Simulation summary

With DFT (PBE), we obtain for RuCo2NiSi8 (C2/m) (at 3 GPa) an average volume per atom of 13 Å^3/atom.

In experiments on Ga0.8Al0.2N (alloy, P63mc), the optical gap is 3.88 eV (film, n-type, on sapphire, from transmission cut-off near 320 nm, nominal composition, optical transmission). Calculations on ordered Ga0.8Al0.2N (I-4m2) with r2SCAN meta-GGA yield a calculated E_g of 2.6 eV.

Calculations on MgIn2HfO6 (P-3m1) with mBJ (remark: doubtful) yield an orientationally averaged effective hole mass (harmonic average) of 2.493 m_e.

With PW91+SOC, we obtain for B1 zirconium mononitride (at 10 GPa) an electronic DOS in a window of about ±0.2 eV centered on the Fermi energy of 0.329 states/eV per atom and a mean carrier speed at the Fermi energy of 10.22 10⁵ m/s.

Calculations on ordered Ta0.5Nb0.5P (Pc) (under biaxial strain of +1.5% in the (001) plane) with SevenNet-0 (machine-learned potential) yield an average volume per atom of 16 Å^3/atom.

Experiment gives unstrained NiS (R3m) a volume of 13.96 Å³/atom (diffraction). Calculations on NiS (Fm-3m) (+1.5% uniaxial strain along [111]) with DFT (PBE) yield an average volume per atom of 13 Å^3/atom.

In experiments on In2O3 (R-3c), the volume is 12.61 Å³/atom (diffraction). Calculations on rh-indium sesquioxide with r2SCAN+D3(BJ) yield an average volume per atom of 13 Å^3/atom.

Calculations on Li3Mn3SbO8 (C2/m) with MACE-MPA-0 (machine-learned potential) yield a K_0 of 87 GPa.

Calculations on beryllium (P6_3/mmc) (at 12 GPa) with DFT (PBEsol) yield a ρ × λ parallel to the c axis of 24.41 10⁻¹⁶ Ω m².

Calculations on Hg3S2Te (P3m1) with PET-OMAD-S (machine-learned potential) yield a formation energy from the elements of -0.1 eV per atom.

Calculations on ordered Sn0.25Si0.25Ge0.5 (P3m1) (uniaxial strain ε = -1.5% along [11-20]) with DFT-LDA yield an electronic DOS in a window of about ±0.2 eV centered on the Fermi energy of 0.069 states/eV per atom, a strain energy per atom of 1.863 meV atom⁻¹ and a uniaxial stress (tension positive) of -1.618 GPa.

Calculations on PtAg2Cu3 (P4mm) with EAM (force field) (remark: doubtful: it relaxed to a cell whose proportions differ from the given one's by over 8%) yield a Voigt–Reuss–Hill shear modulus of 38.98 GPa, a modulus of elasticity (Hill average) of 105.9 GPa, a single-crystal elastic constant C11 of 191.0 GPa, a single-crystal elastic constant C12 of 79.42 GPa, a single-crystal elastic constant C13 of 110.5 GPa and a single-crystal elastic constant C33 of 144.0 GPa.

Calculations on SnSi2 (I-4m2) with PET-OMAD-S (machine-learned potential) yield an average volume per atom of 24 Å^3/atom.

Calculations on GeBiSbSe4 (R3m) with rev-vdW-DF2 yield a calculated E_g of 0.2 eV.

In experiments on SiO2 (P42/mnm), the optical gap is 8.75 eV (single crystal, 290 K, optical absorption threshold). Calculations on fluorite-type silicon dioxide (Fm-3m) with PBE+D2 yield a calculated E_g (direct) of 2.106 eV.

When unstrained GaN (P63mc) is measured, the band gap is 3.39 eV (bulk). Calculations on wurtzite gallium(III) nitride (P6_3mc) (under biaxial strain of +0.8% in the (10-10) plane) with r2SCAN meta-GGA yield a calculated E_g (direct) of 1.970 eV.

Calculations on Si9Ge3N16 (P1) with DFT (PBE) (remark: doubtful) yield an orientationally averaged effective hole mass (harmonic average) of 1.495 m_e.

Calculations on GeHf5N8 (I-4) (-2.25% biaxial strain in the (001) plane) with DFT (PBE) yield an electron effective mass of 0.66 m_e.

With PET-OMat-S (machine-learned potential), we obtain for Ge2SbAuTe5 (P3m1) (under biaxial strain of -2% in the (0001) plane) an average volume per atom of 28 Å^3/atom.

Calculations on scandium orthotantalate (Cmmm) (ε_biax = -3% in the (100) plane, all other strains zero) with DFT (PBEsol) yield a static k value of 34.

Calculations on ordered Cs0.5Rb0.5H (P4/mmm) with r2SCAN meta-GGA yield a mass per unit volume of 3.041 g/cm3, a mean distance to the closest neighbouring atom of 3.108 Å, an a of 4.395 Å, a cell length c of 6.231 Å and an average distance from the Cs site to its 6 nearest neighbors of 3.110 Å.

With DFT (PBEsol), we obtain for an isolated sheet of ordered NbS1.5Se0.5 (fixed Mo2S3Se cell) a mean distance to the closest neighbouring atom of 2.447 Å, a vertical height h between the lowest and highest atoms of 3.412 Å and an average distance from the Nb site to its 6 nearest neighbors of 2.462 Å.

Experiment gives unstrained Ga (Cmce) a highest zone-centre phonon of 246 cm⁻¹ (Raman scattering). Calculations on elemental gallium-I (under biaxial strain of -4.5% in the (001) plane) with DFT (PBEsol) (remark: without LO-TO splitting) yield a top zone-centre optical mode of 251 cm⁻¹.

In experiments on As (Cmce), a = 3.63, b = 10.96, c = 4.45 Å (diffraction, on the paper's own axes). In experiments on unstrained As (arsenolamprite, Cmce), the density is 5.577 g/cm³ (calculated from X-ray cell). With PBE+D3(BJ), we obtain for As (Cmce) (+1.5% uniaxial strain along [001]) an a of 3.730 Å, a lattice parameter b of 10.81 Å, a cell length c of 4.343 Å, a mass per unit volume of 5.681 g/cm3, a mean distance to the closest neighbouring atom of 2.489 Å and a minimum distance from As to its nearest neighbors of 2.489 Å.